Calculated properties

Formula, Space group, Case, Functional, Remark, Result, experiment
orthorhombic GeSiSb2Cl2, "Pmm2, orthorhombic", -, r2SCAN+D3(BJ), doubtful, DOS near E_F (about ±0.2 eV) 0.358 states/eV per atom, -
3C-SiC, F-43m, -, HSEsol, -, theoretical direct band gap 5.696 eV, "smallest direct gap 5.8 eV (3C, X5v-X1c critical point transition, assigned with band calculation, reflectivity)"
orthorhombic Ta4NbN5, "Amm2, orthorhombic", -, LAK, -, DOS near E_F (about ±0.2 eV) 0.027 states/eV per atom, -
monoclinic Ti4Ir7Co, "C2/m, monoclinic", pressurized to 10 GPa, DFT (PBEsol), -, lattice parameter along the a axis 8.481 Å; b lattice parameter 5.042 Å; lattice parameter c 8.718 Å; ρ 15.17 g/cc; average distance from each atom to its closest neighbor 2.560 Å; shortest Ir–neighbor distance in the first coordination shell 2.367 Å, -
tetragonal Fe2PdNi, "P4/mmm, tetragonal", "(001) biaxial strain, ε = +1.5%", EAM (force field), -, energy relative to the unstrained structure 1.707 meV/atom; mean in-plane stress (negative in compression) 1.340 GPa, -
CrFe2, Fmmm, -, DFT (PBEsol), -, lattice parameter along the a axis 2.859 Å; b lattice parameter 3.869 Å; lattice parameter c 11.78 Å; ρ 8.347 g/cc; average distance from each atom to its closest neighbor 2.405 Å; shortest Cr–neighbor distance in the first coordination shell 2.405 Å, -
tetragonal lead zirconate titanate 50/50, "P4mm, tetragonal", uniaxially strained by -1% along [110], SCAN, doubtful, average electron effective mass 0.90 m₀, -
monoclinic CoAuAs2S2, "P2_1, monoclinic", "+3% (010) biaxial strain, out-of-plane dimension fixed", optB88-vdW, -, theoretical energy band gap 0.00 eV, -
hexagonal Mo2SSeTe2, "P-6m2, hexagonal", "P-6m2 chemical order, 0% hetero-pairs", rev-vdW-DF2, -, energy relative to the P3m1 ordering 2.349 meV/atom, -
trigonal Cd2BeSeTe2, "P3m1, trigonal", -, hybrid DFT (HSE06), -, theoretical energy band gap 1.39 eV, -
cubic PtHg2, "Fm-3m, cubic", -, DFT (PBE), -, DOS near E_F (about ±0.2 eV) 0.342 states/eV per atom; average Fermi velocity 10.34 10⁵ m/s; Voigt–Reuss–Hill shear modulus 12.17 GPa; E_Hill 34.78 GPa; elastic constant C11 96.95 GPa; elastic constant C12 73.42 GPa, -
tetragonal Sr2TiNbO6, "P4/mmm, tetragonal", -, DFT (LDA), -, DOS at the Fermi level 0.205 states/eV per atom, -
tetragonal NiPb3P4, "I-42m, tetragonal", -, DFT (PBE), -, lattice parameter along the a axis 5.925 Å; lattice parameter c 11.91 Å; ρ 6.387 g/cc; average distance from each atom to its closest neighbor 2.387 Å; shortest Pb–neighbor distance in the first coordination shell 2.713 Å; longest Pb–X distance (X = first-shell neighbor) 2.741 Å, -
cubic strontium disilicide, "P4_132, cubic", "(001) biaxial strain, ε = +1.5%", SevenNet-0 (machine-learned potential), -, mean atomic volume 23.5 Å³/atom, unstrained SrSi2 (P4132): volume 23.26 Å³/atom (diffraction)
trigonal MnZnOS, "P3m1, trigonal", uniaxially strained by -2.25% along [0001], DFT (PBE), -, magnetic moment 1.25 μB per atom, -
monoclinic Ti2SiGe, "P2/m, monoclinic", "(001) biaxial strain, ε = -1.5%", DFT (r2SCAN), -, DOS near E_F (about ±0.2 eV) 0.488 states/eV per atom, -
tetragonal Fe3Ni2, "I4/mmm, tetragonal", -, DFT (PBE), doubtful: it includes the strain energy of another functional's geometry, enthalpy of formation 0.06 eV/atom, -
monoclinic Ge2Sb2S5, "Cm, monoclinic", -, MACE-MPA-0 (machine-learned potential), -, mean atomic volume 25.3 Å³/atom, -
orthorhombic FePdPt2, "Pmmm, orthorhombic", -, EAM (force field), -, Voigt–Reuss–Hill shear modulus 73.90 GPa; E_Hill 202.5 GPa; VRH Poisson's ratio 0.370; longitudinal wave velocity of the polycrystalline aggregate 4.657 km/s; polycrystalline shear wave velocity 2.114 km/s; elastic Debye temperature θ_D 295.3 K, -
trigonal dimagnesium silicate, "P-3m1, trigonal", uniaxially strained by -1% along [0001], DFT (PBEsol), -, average electron effective mass 0.41 m₀, -
monoclinic AgGaSeTe, "Cc, monoclinic", "+2.4% (001) biaxial strain, out-of-plane dimension fixed", GLLB-SC, -, average electron effective mass 0.06 m₀, -
orthorhombic Co2NiSi6, "Immm, orthorhombic", -, DFT (r2SCAN), doubtful: it includes the strain energy of another functional's geometry, enthalpy of formation -0.42 eV/atom, -
cubic manganese monoselenide, "F-43m, cubic", spin-restricted, AM05, doubtful: it includes the strain energy of another functional's geometry, energy difference ΔE with respect to the ferromagnetically initialised state 803.7 meV per Mn atom, -
LiCl, I4/mmm, -, PBE0, -, theoretical energy band gap 7.82 eV, "LiCl (Fm-3m): band gap 9.5 eV (approximate, exciton absorption not clearly separated, optical absorption)"